- In3GaSe4 in I-42m, No. 121, uniaxial strain ∥ [001]: +1.5%: r2SCAN mean atomic volume 27.4 Å^3/atom
- PtMoS4 in Imma, No. 74: PBEsol mean atomic volume 19.5 Å^3/atom
- SrGa2Se4 in Cccm, +1.2% biaxial strain in the (010) plane: MACE-MPA-0 (machine-learned potential) mean atomic volume 28.3 Å^3/atom
- Mg6Zn2CN in P4/mmm, No. 123, (100)-plane biaxial strain: -0.8%: PBE mean atomic volume 16.3 Å^3/atom
- NbOS in Cmmm, No. 65, external pressure of 9 GPa: PET-OMAD-S (machine-learned potential) mean atomic volume 14.5 Å^3/atom
- LiMg14Zr in Amm2: r2SCAN mean atomic volume 22.3 Å^3/atom
- Al6N5P in P3m1: PBEsol mean atomic volume 11.8 Å^3/atom
- TiSnSi2O8 in Imm2, No. 44: PBE mean atomic volume 9.8 Å^3/atom
- TaVC2 in P-6m2, No. 187: PBEsol mean atomic volume 11.8 Å^3/atom
- LiPd2Sn in Fm-3m, No. 225: optB88-vdW mean atomic volume 16.0 Å^3/atom [measured: volume = 15.36 Å³/atom (diffraction)]
- Pd2Ni2SiGe3 in Pm, No. 6, (001)-plane biaxial strain: -2%: PBEsol mean atomic volume 14.0 Å^3/atom
- PdCo3Si8 in Cmmm: SevenNet-0 (machine-learned potential) mean atomic volume 13.7 Å^3/atom
- InGaSeS in P3m1, No. 156, external pressure of 3 GPa: PET-OMat-S+D3(BJ) (machine-learned potential) mean atomic volume 23.5 Å^3/atom
- VMoN2 in P-3m1, P-3m1 order with 12% unlike pairs: PBE mean atomic volume 9.4 Å^3/atom
- ZrP2S6 in Fdd2, +2.4% biaxial strain in the (100) plane: PET-MAD-S 1.6 (machine-learned potential) mean atomic volume 28.7 Å^3/atom
- WSeO6 in P4mm, No. 99: PBE mean atomic volume 14.1 Å^3/atom
- WMoS4 in P-6m2, -2% biaxial strain in the (0001) plane: LDA mean atomic volume 16.5 Å^3/atom
- InGaAl2Se6 in P-3m1, No. 164: SCAN mean atomic volume 24.2 Å^3/atom
- NbZr2SiO8 in P-4m2, No. 115: MACE-MPA-0 (machine-learned potential) mean atomic volume 10.9 Å^3/atom
- cubic lanthanum manganite: SevenNet-0 (machine-learned potential) mean atomic volume 12.3 Å^3/atom [measured: LaMnO3 (Pnma): volume = 12.14 Å³/atom (diffraction)]
- NiAs-type manganese antimonide, (0001)-plane biaxial strain: +1%: PBE mean atomic volume 20.6 Å^3/atom [measured: unstrained MnSb (P63/mmc): volume = 21.42 Å³/atom (diffraction)]
- silicon diselenide in Ibam, No. 72: LDA (remark: doubtful: it relaxed to a cell whose proportions differ from the given one's by over 8%) mean atomic volume 25.9 Å^3/atom [measured: volume = 28.25 Å³/atom (diffraction)]
- zirconium(IV) sulfide in I4_1/amd, No. 141: MACE-MPA-0 (machine-learned potential) mean atomic volume 24.0 Å^3/atom
- PbZnSe2 in R-3m, No. 166, (0001)-plane biaxial strain: -3.6%: SevenNet-l3i5 (machine-learned potential) mean atomic volume 23.2 Å^3/atom